Relaxed structures from a DFT study of interstitial N in TeO2 (P41212)

They can include metastable forms and reference structures, such as a clean host or a free molecule. Learned potentials proposed many of the starting structures, and made any amorphous part.

A periodic cell (NO32Te16, charge +3), relaxed in r2SCAN with forces of up to 0.95 eV/Å left:
49
Lattice="-9.6885 0 0 0 -9.6885 0 -4.8443 -4.8443 7.7035" pbc="T T T"
O -8.286 -7.002 0.43
O -3.068 -5.982 0.494
O -3.098 -1.293 0.493
O -7.988 -1.031 0.493
N -8.97 -8.013 0.755
O -8.833 -3.713 1.31
O -4.209 -8.39 1.413
O -4.214 -3.668 1.473
O -9.376 -8.088 1.914
Te -2.536 -2.343 1.945
Te -7.435 -2.219 1.85
Te -2.594 -7.092 1.952
O -10.857 -5.597 2.439
O -11.125 -10.404 2.508
O -6.213 -10.244 2.558
O -6.045 -5.676 2.602
Te -7.031 -7.303 2.768
O -8.659 -11.527 3.243
O -3.793 -11.585 3.335
O -3.665 -6.506 3.408
Te -4.844 -9.977 3.82
Te -9.874 -9.917 3.826
O -8.344 -6.558 3.855
Te -9.865 -4.922 3.883
Te -4.826 -4.804 3.869
O -11.409 -3.589 4.231
O -6.553 -3.59 4.196
O -11.363 -8.495 4.318
O -6.454 -8.144 4.442
O -10.34 -10.961 5.318
O -5.588 -10.857 5.3
O -10.468 -5.976 5.331
O -5.478 -5.798 5.406
Te -7.188 -12.281 5.662
Te -11.927 -12.244 5.728
Te -11.912 -7.424 5.758
Te -7.334 -7.255 6.012
O -13.258 -4.282 5.976
O -8.412 -4.215 6.248
O -13.183 -9.142 6.276
O -8.285 -8.946 6.331
O -6.01 -12.94 6.982
O -10.829 -12.855 7.116
O -10.747 -7.964 7.142
O -5.888 -7.834 7.168
Te -4.843 -4.914 7.214
Te -4.807 -9.432 7.573
Te -9.595 -14.337 7.672
Te -9.519 -9.56 7.702

A periodic cell (NO32Te16, atomic moments summing to 0.8 μB), relaxed in r2SCAN with forces of up to 0.56 eV/Å left:
49
Lattice="-9.6885 0 0 0 -9.6885 0 -4.8443 -4.8443 7.7035" pbc="T T T"
Te -9.54 -9.513 0.044
Te -4.751 -9.446 0.031
O -8.052 -5.894 0.512
O -3.137 -5.932 0.502
O -7.931 -1.127 0.506
O -3.102 -1.04 0.61
O -8.988 -8.391 1.449
O -9.144 -3.5 1.387
O -4.141 -3.491 1.393
O -4.238 -8.334 1.458
Te -2.622 -7.051 1.94
Te -7.426 -7.024 1.929
Te -7.427 -2.331 1.867
Te -2.46 -2.286 1.851
O -5.872 -10.654 2.269
O -10.898 -10.36 2.424
O -10.996 -5.45 2.435
O -6.134 -5.434 2.431
O -8.476 -11.389 3.302
O -8.579 -6.504 3.318
O -3.509 -11.52 3.377
O -3.724 -6.497 3.362
Te -4.866 -10.129 3.788
Te -9.79 -9.836 3.852
Te -9.874 -4.937 3.865
Te -5.048 -4.908 3.888
N -6.636 -8.104 4.302
O -11.477 -8.561 4.39
O -11.475 -3.711 4.425
O -6.724 -3.74 4.378
O -6.794 -9.418 4.454
O -5.265 -11.318 5.217
O -10.367 -6.116 5.249
O -10.302 -10.978 5.253
O -5.567 -5.993 5.332
Te -12.019 -7.381 5.747
Te -11.991 -12.223 5.796
Te -7.084 -12.223 5.789
Te -7.316 -7.084 5.937
O -13.402 -8.914 6.265
O -8.52 -8.767 6.29
O -13.273 -4.096 6.328
O -8.469 -4.031 6.333
O -10.889 -12.727 7.246
O -10.965 -7.924 7.224
O -6.047 -12.805 7.255
O -6.176 -7.791 7.269
Te -14.468 -9.503 7.691
Te -9.571 -9.452 7.7

A periodic cell (NO32Te16, atomic moments summing to 0.8 μB), relaxed in r2SCAN with forces of up to 1.24 eV/Å left:
49
Lattice="-9.6885 0 0 0 -9.6885 0 -4.8443 -4.8443 7.7035" pbc="T T T"
Te -9.63 -9.55 0.044
Te -4.655 -9.594 0.017
Te -4.629 -4.63 0.03
O -7.841 -5.955 0.438
O -3.058 -5.939 0.461
O -7.964 -1.112 0.462
O -2.898 -1.068 0.463
O -8.956 -8.334 1.303
O -4.151 -8.359 1.354
O -8.942 -3.538 1.374
O -3.964 -3.429 1.363
Te -7.33 -7.051 1.881
Te -2.548 -7.086 1.88
Te -7.36 -2.215 1.868
Te -2.435 -2.192 1.903
O -10.786 -10.093 2.247
O -6.029 -10.318 2.388
O -10.927 -5.49 2.419
O -6.097 -5.438 2.417
O -8.473 -11.3 3.26
O -3.573 -11.319 3.287
O -8.495 -6.528 3.266
O -3.69 -6.545 3.275
Te -9.66 -9.563 3.658
Te -4.929 -9.81 3.838
Te -9.81 -4.961 3.837
Te -4.972 -4.964 3.853
O -11.373 -8.452 4.299
O -6.595 -8.568 4.362
O -6.617 -3.732 4.4
O -11.514 -3.899 4.474
N -10.537 -10.955 4.839
O -5.428 -10.999 5.21
O -10.208 -6.159 5.243
O -5.474 -6.16 5.211
Te -7.099 -7.404 5.748
Te -11.894 -7.336 5.726
Te -7.13 -12.232 5.767
Te -12.092 -12.478 5.882
O -10.038 -11.176 6.013
O -8.448 -8.957 6.234
O -13.235 -8.923 6.227
O -13.487 -4.16 6.19
O -8.525 -4.044 6.259
O -6.086 -12.79 7.237
O -6.004 -7.968 7.183
O -10.845 -7.897 7.183
O -11.121 -13.225 7.333
Te -14.316 -9.501 7.656

A periodic cell (NO32Te16, charge +2, atomic moments summing to 0.8 μB), relaxed in r2SCAN with forces of up to 0.70 eV/Å left:
49
Lattice="-9.6885 0 0 0 -9.6885 0 -4.8443 -4.8443 7.7035" pbc="T T T"
Te -4.67 -9.482 0.028
Te -4.567 -4.779 0.018
O -7.733 -1.239 0.211
O -8.013 -6.007 0.455
O -3.019 -5.96 0.495
O -3.094 -1.1 0.518
O -8.884 -3.58 1.238
O -8.918 -8.475 1.423
O -4.155 -8.339 1.433
O -4.174 -3.527 1.362
Te -7.219 -2.627 1.371
Te -7.439 -7.073 1.922
Te -2.569 -7.107 1.969
Te -2.595 -2.199 1.977
O -11.042 -10.252 2.488
O -10.965 -5.458 2.473
O -6.187 -5.416 2.463
O -8.335 -11.375 2.86
O -6.359 -10.445 2.94
O -3.797 -11.413 3.35
O -8.589 -6.617 3.348
O -3.721 -6.547 3.333
N -7.465 -10.71 3.671
Te -10.025 -9.597 3.926
Te -9.852 -4.972 3.892
Te -5.034 -4.895 3.869
Te -4.847 -9.698 4.176
O -11.565 -8.458 4.376
O -11.421 -3.7 4.411
O -6.584 -3.612 4.382
O -6.414 -8.426 4.515
O -10.327 -10.916 5.218
O -10.406 -6.135 5.323
O -5.514 -5.986 5.344
O -5.414 -10.913 5.514
Te -12.079 -7.185 5.746
Te -11.957 -12.232 5.803
Te -7.105 -12.236 5.823
Te -7.098 -7.316 5.868
O -13.497 -9.005 6.128
O -8.458 -8.918 6.272
O -8.428 -4.152 6.276
O -13.276 -4.085 6.275
O -10.823 -12.752 7.214
O -11.138 -8.064 7.154
O -6.01 -12.85 7.272
O -6.045 -7.929 7.309
Te -4.812 -9.624 7.632
Te -14.389 -14.346 7.687

A periodic cell (NO32Te16, charge +3), relaxed in HSE06 with forces of up to 0.27 eV/Å left:
49
Lattice="-9.6885 0 0 0 -9.6885 0 -4.8443 -4.8443 7.7035" pbc="T T T"
Te -4.484 -4.885 0.03
Te -4.637 -9.538 0.08
O -7.658 -1.287 0.153
O -8.044 -6.083 0.45
O -2.962 -6.033 0.496
O -3.094 -1.142 0.568
O -8.827 -3.643 1.131
Te -7.136 -2.765 1.158
O -4.163 -3.589 1.335
O -8.861 -8.575 1.415
O -4.123 -8.359 1.435
Te -7.442 -7.122 1.911
Te -2.541 -7.18 1.98
Te -2.594 -2.255 2.007
O -10.909 -5.525 2.444
O -6.175 -5.486 2.444
O -10.995 -10.36 2.511
O -8.269 -11.413 2.843
O -6.357 -10.583 2.865
O -8.575 -6.676 3.34
O -3.642 -6.578 3.348
O -3.743 -11.477 3.4
N -7.403 -10.793 3.49
Te -9.831 -5.041 3.87
Te -5.071 -4.959 3.872
Te -10.061 -9.673 3.967
Te -4.765 -9.738 4.319
O -11.592 -8.525 4.375
O -11.377 -3.793 4.419
O -6.598 -3.706 4.404
O -6.381 -8.549 4.525
O -10.343 -10.987 5.239
O -10.411 -6.223 5.292
O -5.523 -6.089 5.313
O -5.426 -11.007 5.52
Te -12.078 -7.169 5.659
Te -11.939 -12.346 5.807
Te -7.113 -12.396 5.883
Te -7.072 -7.426 5.86
O -3.87 -9.12 6.08
O -8.455 -8.995 6.265
O -13.284 -4.172 6.258
O -8.417 -4.229 6.305
O -11.217 -8.159 7.084
O -10.813 -12.855 7.213
O -6.008 -12.974 7.295
O -6.043 -8.039 7.298
Te -4.844 -9.724 7.635
Te -14.342 -14.437 7.694

A periodic cell (NO32Te16, charge +2, net moment 1 μB), relaxed in HSE06 with forces of up to 0.70 eV/Å left:
49
Lattice="-9.6885 0 0 0 -9.6885 0 -4.8443 -4.8443 7.7035" pbc="T T T"
O -3.205 -1.21 0.514
O -7.96 -1.07 0.498
O -7.943 -5.964 0.56
Te -4.885 -5.01 0.56
O -3.255 -6.002 0.688
O -9.083 -8.373 1.422
O -8.974 -3.519 1.394
O -4.085 -8.42 1.455
O -4.383 -3.644 1.722
Te -7.555 -7.193 1.91
Te -7.436 -2.194 1.9
Te -2.475 -7.185 1.995
Te -2.578 -2.22 1.951
O -10.914 -5.498 2.324
O -10.949 -10.437 2.374
O -6.134 -10.307 2.425
O -5.81 -5.619 2.466
O -8.515 -11.401 3.342
O -3.68 -11.355 3.36
O -8.496 -6.498 3.354
O -3.452 -6.592 3.495
Te -9.861 -9.824 3.804
Te -5.007 -9.823 3.832
Te -9.875 -4.907 3.761
Te -4.891 -4.788 3.885
O -11.525 -8.48 4.103
O -6.533 -3.709 4.308
O -11.43 -3.573 4.291
O -6.612 -8.496 4.42
O -10.562 -6.01 5.111
O -5.549 -10.961 5.218
O -10.377 -10.885 5.237
O -5.409 -6.043 5.253
Te -12.093 -7.298 5.452
Te -7.089 -12.255 5.74
Te -6.91 -7.204 5.72
Te -11.907 -12.181 5.759
N -9.512 -8.297 5.967
O -13.159 -8.971 6.274
O -8.364 -4.171 6.28
O -13.239 -4.1 6.292
O -10.613 -8.047 6.683
O -8.634 -8.933 6.765
O -5.995 -12.763 7.156
O -10.776 -12.719 7.162
O -5.911 -7.865 7.151
Te -14.363 -14.357 7.659
Te -9.499 -14.323 7.703
Te -14.331 -9.454 7.655

A periodic cell (NO32Te16, charge +1), relaxed in HSE06 with forces of up to 0.28 eV/Å left:
49
Lattice="-9.6885 0 0 0 -9.6885 0 -4.8443 -4.8443 7.7035" pbc="T T T"
Te -4.651 -9.566 0.013
Te -9.5 -4.645 0
O -3.128 -5.958 0.503
O -7.841 -5.901 0.51
O -3.045 -1.101 0.557
O -8.003 -1.015 0.641
N -8.976 -8.334 1.213
O -4.167 -3.51 1.35
O -4.196 -8.382 1.398
O -9.031 -3.494 1.396
Te -2.638 -7.079 1.912
Te -7.129 -6.885 1.932
Te -2.569 -2.299 1.93
Te -7.431 -2.238 1.951
O -9.78 -8.214 2.076
O -6.078 -10.4 2.449
O -10.885 -5.568 2.413
O -5.967 -5.341 2.37
O -10.923 -10.525 2.521
O -8.299 -6.457 3.316
O -3.7 -6.525 3.347
O -3.685 -11.482 3.356
O -8.471 -11.448 3.436
Te -9.805 -5.009 3.833
Te -4.969 -9.894 3.866
Te -4.904 -4.879 3.888
Te -9.89 -9.962 3.963
O -6.556 -8.542 4.332
O -6.56 -3.664 4.319
O -11.454 -8.632 4.377
O -11.416 -3.745 4.361
O -10.288 -6.216 5.177
O -5.537 -6.029 5.224
O -5.515 -10.972 5.295
O -10.396 -11.056 5.38
Te -7.152 -7.487 5.741
Te -11.923 -7.435 5.732
Te -11.964 -12.356 5.781
Te -7.105 -12.291 5.756
O -13.301 -4.345 6.137
O -8.456 -9.003 6.229
O -13.272 -8.936 6.279
O -8.438 -4.152 6.277
O -5.971 -12.95 7.117
O -10.94 -12.931 7.225
O -6.027 -7.997 7.154
O -10.846 -7.929 7.18
Te -4.802 -4.934 7.434
Te -9.557 -9.491 7.686

A periodic cell (NO32Te16, net moment 1 μB), relaxed in HSE06 with forces of up to 0.37 eV/Å left:
49
Lattice="-9.6885 0 0 0 -9.6885 0 -4.8443 -4.8443 7.7035" pbc="T T T"
Te -4.67 -9.557 0.013
Te -9.493 -4.671 0
O -7.818 -5.871 0.483
O -3.129 -5.94 0.503
O -7.949 -1.135 0.518
O -3.064 -1.099 0.551
O -4.202 -8.38 1.387
N -8.928 -8.318 1.363
O -9.018 -3.524 1.399
O -4.176 -3.499 1.357
Te -2.601 -7.075 1.894
Te -7.199 -6.953 1.89
Te -7.408 -2.277 1.918
Te -2.57 -2.295 1.916
O -9.854 -8.162 2.208
O -6.063 -10.399 2.41
O -10.886 -5.533 2.383
O -5.955 -5.372 2.369
O -10.911 -10.532 2.504
O -3.671 -11.462 3.345
O -3.654 -6.525 3.342
O -8.278 -6.407 3.317
O -8.455 -11.438 3.362
Te -4.985 -9.884 3.848
Te -9.803 -5.017 3.818
Te -9.885 -9.9 3.925
Te -4.927 -4.934 3.891
O -6.587 -8.582 4.341
O -11.482 -8.66 4.392
O -11.443 -3.768 4.365
O -6.575 -3.721 4.373
O -10.298 -6.238 5.143
O -5.517 -6.133 5.2
O -10.391 -11.074 5.319
O -5.51 -10.993 5.258
Te -7.111 -7.463 5.737
Te -11.945 -7.435 5.734
Te -11.953 -12.322 5.755
Te -7.107 -12.297 5.772
O -13.328 -4.275 6.188
O -8.46 -8.979 6.256
O -13.292 -8.939 6.268
O -8.462 -4.143 6.275
O -10.949 -12.912 7.217
O -6.019 -12.872 7.186
O -6.026 -8.005 7.168
O -10.863 -7.935 7.172
Te -14.402 -4.804 7.606
Te -9.551 -9.495 7.696

A periodic cell (NO32Te16, charge -1), relaxed in HSE06 with forces of up to 0.27 eV/Å left:
49
Lattice="-9.6885 0 0 0 -9.6885 0 -4.8443 -4.8443 7.7035" pbc="T T T"
Te -9.501 -4.719 0.02
Te -9.531 -9.611 0.104
Te -4.622 -9.524 0.057
O -8.122 -6.192 0.545
O -3.028 -1.184 0.535
O -3.093 -6.049 0.557
O -7.943 -1.218 0.56
O -8.912 -3.654 1.449
O -4.091 -3.575 1.371
O -4.038 -8.503 1.516
O -9.105 -8.596 1.609
Te -7.465 -7.171 2.024
Te -2.537 -7.096 2.014
Te -7.409 -2.282 2.002
Te -2.565 -2.273 1.982
O -6.17 -10.33 2.511
O -6.326 -5.632 2.463
O -10.97 -5.458 2.522
O -11.033 -10.389 2.599
O -3.789 -11.449 3.294
O -8.587 -11.458 3.351
O -8.639 -6.704 3.415
O -3.674 -6.58 3.391
Te -5.067 -4.915 3.815
Te -9.82 -9.817 3.904
Te -4.987 -9.849 3.877
Te -9.804 -4.998 3.911
O -6.649 -3.64 4.338
O -11.384 -8.462 4.391
O -6.52 -8.45 4.381
O -11.206 -3.561 4.435
O -5.572 -10.889 5.312
O -10.393 -6.047 5.346
O -5.535 -6.021 5.257
O -4.13 -3.732 5.317
O -10.298 -10.84 5.39
Te -7.068 -12.289 5.849
Te -11.934 -7.403 5.828
Te -7.043 -7.375 5.816
Te -11.867 -12.308 5.919
O -8.307 -8.996 6.322
O -8.322 -4.211 6.347
O -13.175 -9.065 6.355
N -13.068 -4.304 6.373
O -5.943 -12.836 7.235
O -10.784 -7.964 7.195
O -5.883 -7.906 7.182
O -10.61 -12.749 7.284
Te -9.467 -9.538 7.679

A periodic cell (NO32Te16, charge -2, net moment 1 μB), relaxed in HSE06 with forces of up to 0.11 eV/Å left:
49
Lattice="-9.6885 0 0 0 -9.6885 0 -4.8443 -4.8443 7.7035" pbc="T T T"
O -2.862 -5.917 0.11
O -3.002 -1.192 0.397
O -7.981 -1.275 0.479
O -7.848 -5.962 0.551
O -3.998 -3.56 1.221
O -8.917 -8.503 1.282
O -4.153 -8.635 1.371
O -9.045 -3.652 1.408
N -4.687 -6.062 1.816
Te -2.897 -6.927 1.887
Te -7.451 -2.31 1.947
Te -2.54 -2.27 1.87
Te -7.493 -7.108 1.997
O -6.209 -10.384 2.477
O -11.049 -10.303 2.461
O -1.598 -5.352 2.471
O -9.039 -6.765 3.055
O -3.768 -11.473 3.206
O -6.768 -5.701 3.243
O -8.637 -11.465 3.271
Te -9.928 -5.051 3.736
Te -9.895 -9.787 3.84
Te -4.971 -9.84 3.767
O -3.71 -6.86 3.766
Te -4.967 -5.262 3.769
O -6.467 -8.398 4.286
O -11.397 -3.596 4.338
O -6.445 -3.449 4.268
O -11.408 -8.554 4.418
O -10.43 -6.06 5.222
O -10.359 -10.923 5.257
O -5.495 -10.801 5.286
O -5.45 -6.064 5.494
Te -7.051 -12.203 5.711
Te -7.019 -7.349 5.741
Te -11.928 -12.289 5.802
Te -11.955 -7.431 5.833
O -8.422 -8.903 6.055
O -8.351 -4.163 6.225
O -13.246 -9.023 6.302
O -13.156 -4.212 6.251
O -10.765 -12.859 7.145
O -5.897 -12.818 7.07
O -6.034 -8.081 7.173
O -10.788 -7.968 7.178
Te -14.373 -14.402 7.595
Te -9.332 -9.599 7.552
Te -9.478 -4.779 7.578
Te -14.369 -9.595 7.675

A periodic cell (NO32Te16, charge -3), relaxed in HSE06 with forces of up to 0.14 eV/Å left:
49
Lattice="-9.6885 0 0 0 -9.6885 0 -4.8443 -4.8443 7.7035" pbc="T T T"
O -2.824 -5.967 0.123
O -2.979 -1.163 0.39
O -7.841 -5.957 0.531
O -8.027 -1.261 0.513
O -8.943 -8.477 1.249
O -3.962 -3.5 1.211
O -4.178 -8.658 1.369
O -9.053 -3.663 1.409
N -4.6 -6.011 1.841
Te -2.894 -6.95 1.944
Te -2.537 -2.255 1.861
Te -7.476 -7.078 1.991
Te -7.461 -2.317 1.952
O -1.557 -5.359 2.439
O -6.207 -10.388 2.463
O -11.044 -10.251 2.465
O -9.034 -6.772 3.051
O -3.756 -11.441 3.201
O -6.792 -5.641 3.166
O -8.647 -11.46 3.267
Te -4.944 -5.324 3.737
Te -9.911 -5.053 3.724
Te -4.985 -9.817 3.756
Te -9.913 -9.769 3.87
O -3.574 -6.817 3.855
O -6.503 -3.394 4.22
O -6.497 -8.407 4.257
O -11.423 -3.629 4.324
O -11.398 -8.559 4.476
O -10.385 -10.974 5.221
O -10.409 -6.063 5.209
O -5.503 -10.78 5.275
O -5.485 -6.129 5.437
Te -7.079 -12.181 5.682
Te -11.936 -12.302 5.784
Te -7.091 -7.427 5.759
Te -11.954 -7.398 5.879
O -8.357 -8.949 6.117
O -13.152 -4.236 6.246
O -8.361 -4.152 6.219
O -13.274 -9.009 6.294
O -5.897 -12.82 7.012
O -10.773 -12.869 7.13
O -6.034 -8.079 7.194
O -10.822 -7.931 7.223
Te -14.39 -14.396 7.58
Te -9.474 -4.793 7.57
Te -9.303 -9.713 7.697
Te -14.384 -9.594 7.665

A periodic cell (NO32Te16, charge +1, net moment 2 μB), relaxed in HSE06 with forces of up to 0.34 eV/Å left:
49
Lattice="-9.6885 0 0 0 -9.6885 0 -4.8443 -4.8443 7.7035" pbc="T T T"
Te -4.688 -9.544 0.01
Te -9.496 -4.679 0.011
Te -4.691 -4.665 0.006
O -3.114 -5.96 0.522
O -7.999 -1.187 0.464
O -3.063 -1.109 0.538
O -7.824 -5.881 0.565
N -8.967 -8.408 1.178
O -4.213 -8.372 1.398
O -9.04 -3.543 1.426
O -4.157 -3.527 1.373
Te -2.629 -7.075 1.94
Te -7.44 -2.274 1.898
Te -2.563 -2.272 1.925
O -9.794 -8.15 2.033
Te -7.142 -6.869 1.994
O -6.119 -10.38 2.422
O -10.916 -5.558 2.439
O -5.935 -5.41 2.429
O -10.931 -10.468 2.501
O -3.694 -11.456 3.34
O -8.496 -11.465 3.359
O -3.694 -6.526 3.388
O -8.322 -6.425 3.361
Te -4.993 -9.889 3.833
Te -9.861 -9.923 3.925
Te -9.832 -4.982 3.851
Te -4.858 -4.869 3.926
O -6.546 -8.483 4.348
O -6.561 -3.698 4.306
O -11.438 -8.629 4.385
O -11.444 -3.715 4.367
O -10.31 -6.186 5.199
O -10.378 -11.055 5.336
O -5.544 -10.974 5.255
O -5.459 -5.97 5.337
Te -7.121 -12.31 5.729
Te -11.946 -12.29 5.782
Te -7.169 -7.5 5.794
Te -11.919 -7.444 5.752
O -13.293 -4.307 6.132
O -13.255 -8.967 6.301
O -8.409 -9.018 6.263
O -8.477 -4.144 6.261
O -6.005 -12.994 7.078
O -10.933 -12.892 7.226
O -10.805 -7.956 7.166
O -6.005 -7.999 7.18
Te -4.801 -4.964 7.379

A periodic cell (NO32Te16, charge +1), relaxed in HSE06 with forces of up to 0.20 eV/Å left:
49
Lattice="-9.6885 0 0 0 -9.6885 0 -4.8443 -4.8443 7.7035" pbc="T T T"
Te -4.668 -9.565 0.008
Te -9.501 -4.671 0.009
Te -4.708 -4.655 0
O -3.13 -5.958 0.517
O -7.846 -5.918 0.54
O -3.05 -1.111 0.546
O -8.004 -1.077 0.588
N -8.941 -8.376 1.164
O -4.202 -8.385 1.395
O -9.032 -3.525 1.414
O -4.158 -3.515 1.361
Te -2.643 -7.081 1.927
Te -7.438 -2.253 1.942
Te -2.564 -2.286 1.93
O -9.76 -8.177 2.002
Te -7.112 -6.876 1.972
O -10.889 -5.574 2.425
O -5.964 -5.332 2.375
O -10.942 -10.482 2.514
O -6.102 -10.394 2.452
O -3.693 -11.471 3.349
O -8.298 -6.448 3.34
O -8.502 -11.453 3.406
O -3.709 -6.517 3.356
Te -9.812 -5.004 3.839
Te -9.882 -9.937 3.946
Te -4.981 -9.893 3.859
Te -4.89 -4.863 3.897
O -6.561 -8.53 4.346
O -6.564 -3.653 4.31
O -11.457 -8.617 4.383
O -11.423 -3.733 4.361
O -10.293 -6.203 5.192
O -5.523 -5.99 5.246
O -5.516 -10.969 5.294
O -10.407 -11.043 5.354
Te -11.924 -7.431 5.75
Te -11.969 -12.344 5.783
Te -7.106 -12.294 5.755
Te -7.172 -7.504 5.77
O -13.29 -4.353 6.118
O -8.438 -9.014 6.247
O -13.253 -8.947 6.307
O -8.44 -4.149 6.278
O -5.967 -12.965 7.102
O -10.925 -12.921 7.214
O -6.016 -8.008 7.16
O -10.824 -7.935 7.179
Te -4.804 -4.958 7.404

A periodic cell (NO32Te16, charge +3), relaxed in DD-RSH-CAM with forces of up to 0.53 eV/Å left:
49
Lattice="-9.6885 0 0 0 -9.6885 0 -4.8443 -4.8443 7.7035" pbc="T T T"
Te -4.616 -9.511 0.086
Te -4.446 -4.86 0.053
O -7.652 -1.257 0.166
O -8.056 -6.047 0.485
O -2.948 -5.985 0.524
O -3.12 -1.11 0.62
O -8.812 -3.61 1.069
Te -7.148 -2.731 1.132
O -4.14 -3.566 1.329
O -8.86 -8.543 1.385
O -4.091 -8.3 1.38
Te -7.469 -7.103 1.915
Te -2.547 -7.15 1.968
Te -2.609 -2.228 2.019
O -11.025 -10.349 2.536
O -10.929 -5.527 2.477
O -6.191 -5.518 2.476
O -8.268 -11.423 2.821
O -6.392 -10.599 2.876
O -8.603 -6.652 3.313
O -3.641 -6.572 3.321
O -3.74 -11.483 3.404
N -7.428 -10.813 3.47
Te -9.848 -5.05 3.873
Te -5.092 -4.994 3.876
Te -10.091 -9.683 3.971
Te -4.797 -9.779 4.334
O -11.583 -8.528 4.396
O -11.355 -3.812 4.448
O -6.585 -3.753 4.434
O -6.381 -8.598 4.565
O -10.37 -10.991 5.22
O -10.429 -6.233 5.267
O -5.526 -6.136 5.282
O -5.458 -11.051 5.49
Te -12.059 -7.18 5.64
Te -11.919 -12.368 5.809
Te -7.088 -12.425 5.886
Te -7.044 -7.45 5.864
O -3.903 -9.172 6.061
O -8.429 -8.984 6.299
O -13.259 -4.166 6.274
O -8.387 -4.231 6.337
O -11.252 -8.131 7.075
O -10.787 -12.862 7.183
O -5.978 -12.995 7.265
O -6.019 -8.043 7.281
Te -4.825 -9.704 7.637
Te -14.312 -14.422 7.69

A periodic cell (NO32Te16, charge +2, net moment 1 μB), relaxed in DD-RSH-CAM with forces of up to 0.43 eV/Å left:
49
Lattice="-9.6885 0 0 0 -9.6885 0 -4.8443 -4.8443 7.7035" pbc="T T T"
O -3.215 -1.18 0.548
O -7.978 -1.021 0.543
O -7.96 -5.941 0.581
Te -4.889 -4.973 0.595
O -3.284 -5.961 0.738
O -8.954 -3.489 1.347
O -4.077 -8.387 1.427
O -9.077 -8.344 1.395
O -4.382 -3.603 1.707
Te -7.594 -7.18 1.897
Te -7.458 -2.174 1.892
Te -2.509 -7.152 1.999
Te -2.612 -2.216 1.951
O -10.937 -5.495 2.337
O -10.972 -10.464 2.392
O -6.151 -10.329 2.453
O -5.786 -5.583 2.467
O -8.544 -11.39 3.309
O -3.692 -11.346 3.349
O -8.518 -6.487 3.324
O -3.453 -6.598 3.494
Te -9.885 -9.861 3.789
Te -5.021 -9.848 3.829
Te -9.914 -4.934 3.763
Te -4.899 -4.798 3.904
O -11.524 -8.516 4.129
O -6.503 -3.728 4.342
O -11.423 -3.612 4.323
O -6.591 -8.512 4.434
O -10.567 -6.059 5.072
O -5.563 -10.981 5.19
O -10.39 -10.924 5.202
O -5.425 -6.058 5.218
Te -12.063 -7.347 5.463
Te -7.06 -12.27 5.745
Te -6.885 -7.227 5.709
Te -11.879 -12.206 5.757
N -9.51 -8.328 5.975
O -13.141 -8.98 6.29
O -8.317 -4.153 6.324
O -13.215 -4.095 6.324
O -10.612 -8.044 6.674
O -8.67 -8.915 6.779
O -5.947 -12.758 7.123
O -10.741 -12.734 7.126
O -5.878 -7.872 7.109
Te -14.346 -14.335 7.662
Te -9.473 -14.302 7.701
Te -14.309 -9.44 7.651

A periodic cell (NO32Te16, charge +1), relaxed in DD-RSH-CAM with forces of up to 0.17 eV/Å left:
49
Lattice="-9.6885 0 0 0 -9.6885 0 -4.8443 -4.8443 7.7035" pbc="T T T"
Te -4.639 -9.546 0.018
O -7.852 -5.868 0.544
O -3.141 -5.916 0.534
O -3.057 -1.065 0.599
O -8.027 -1.007 0.673
N -9.001 -8.332 1.203
O -4.162 -3.479 1.325
O -4.191 -8.347 1.363
O -9.02 -3.474 1.363
Te -2.668 -7.046 1.907
Te -7.13 -6.834 1.942
Te -2.593 -2.273 1.932
O -9.796 -8.199 2.045
Te -7.45 -2.227 1.95
O -10.908 -5.581 2.439
O -5.983 -5.331 2.396
O -6.114 -10.415 2.484
O -10.943 -10.531 2.553
O -3.708 -11.463 3.327
O -3.728 -6.506 3.315
O -8.321 -6.443 3.288
O -8.501 -11.47 3.408
Te -9.832 -5.031 3.83
Te -4.995 -9.912 3.864
Te -4.918 -4.9 3.892
Te -9.888 -9.984 3.957
O -6.552 -3.691 4.346
O -11.429 -8.661 4.407
O -6.545 -8.562 4.365
O -11.411 -3.781 4.389
O -10.3 -6.239 5.146
O -5.533 -6.046 5.194
O -10.413 -11.093 5.336
O -5.53 -11.001 5.261
Te -11.898 -7.456 5.726
Te -7.128 -7.499 5.745
Te -11.949 -12.38 5.779
Te -7.079 -12.319 5.761
O -13.287 -4.355 6.175
O -8.416 -8.983 6.268
O -13.242 -8.925 6.308
O -8.413 -4.141 6.313
O -5.941 -12.976 7.084
O -5.989 -8.001 7.121
O -10.811 -7.943 7.139
O -10.912 -12.943 7.189
Te -4.778 -4.938 7.45
Te -14.33 -9.469 7.698
Te -9.53 -9.463 7.686

A periodic cell (NO32Te16, net moment 1 μB), relaxed in DD-RSH-CAM with forces of up to 0.50 eV/Å left:
49
Lattice="-9.6885 0 0 0 -9.6885 0 -4.8443 -4.8443 7.7035" pbc="T T T"
Te -4.653 -9.531 0.016
O -7.837 -5.852 0.512
O -3.142 -5.903 0.539
O -7.957 -1.12 0.547
O -3.083 -1.069 0.589
O -4.176 -3.475 1.333
N -8.936 -8.308 1.369
O -4.19 -8.347 1.357
O -9.002 -3.506 1.365
Te -2.624 -7.043 1.894
Te -7.22 -6.927 1.893
Te -7.429 -2.257 1.92
Te -2.601 -2.268 1.919
O -9.867 -8.157 2.19
O -6.097 -10.41 2.445
O -10.909 -5.543 2.411
O -5.979 -5.377 2.391
O -10.949 -10.53 2.538
O -3.703 -11.452 3.317
O -8.493 -11.445 3.333
O -3.679 -6.513 3.311
O -8.31 -6.4 3.288
Te -5.009 -9.903 3.848
Te -9.825 -5.04 3.816
Te -9.898 -9.927 3.921
Te -4.951 -4.961 3.886
O -11.457 -8.681 4.417
O -6.571 -8.602 4.371
O -11.431 -3.798 4.39
O -6.565 -3.745 4.396
O -10.31 -6.26 5.115
O -5.525 -11.018 5.226
O -5.527 -6.156 5.167
O -10.406 -11.099 5.279
Te -11.917 -7.457 5.728
Te -7.085 -7.478 5.739
Te -11.936 -12.348 5.75
Te -7.084 -12.318 5.773
O -13.302 -4.272 6.233
O -8.422 -8.967 6.289
O -13.254 -8.93 6.296
O -8.428 -4.135 6.311
O -5.986 -12.888 7.149
O -5.987 -8.013 7.13
O -10.831 -7.946 7.136
O -10.908 -12.912 7.177
Te -14.378 -14.479 7.627
Te -14.317 -9.495 7.697
Te -9.525 -9.472 7.691
